DFT results

* rhombohedral CuAg2PCl6 (space group R3, rhombohedral): r2SCAN+D3(BJ) volume 30.8 A^3/atom
* tetragonal Fe-Pt-Pd compound FePt4Pd4 (space group I4/mmm, tetragonal): PET-OMat-S (machine-learned potential) volume 15.0 A^3/atom
* Te-I: DFT-LDA volume 31.0 A^3/atom [experiment: volume = 34.00 Å³/atom (diffraction)]
* orthorhombic Zr2MnIr2CuAl2 (space group Fmm2, orthorhombic): MACE-MPA-0 (machine-learned potential) volume 15.5 A^3/atom
* Co5Pd (space group P4/mmm), +3% biaxial strain in the (110) plane: DFT (PBEsol) volume 11.4 A^3/atom
* rhombohedral Cd2Zn5Te7 (cadmium zinc telluride) (space group R3m, rhombohedral): DFT (PBEsol) volume 29.7 A^3/atom
* monoclinic SnHfO4 (tin hafnium oxide) (space group Cc, monoclinic): LDA+U (remark: doubtful: it relaxed to a cell whose proportions differ from the given one's by over 8%) volume 24.3 A^3/atom
* 1T-NbS2, uniaxial strain ε = -0.5% along [0001]: GFN1-xTB (tight binding) (remark: doubtful: it relaxed to a cell whose proportions differ from the given one's by over 8%) volume 15.3 A^3/atom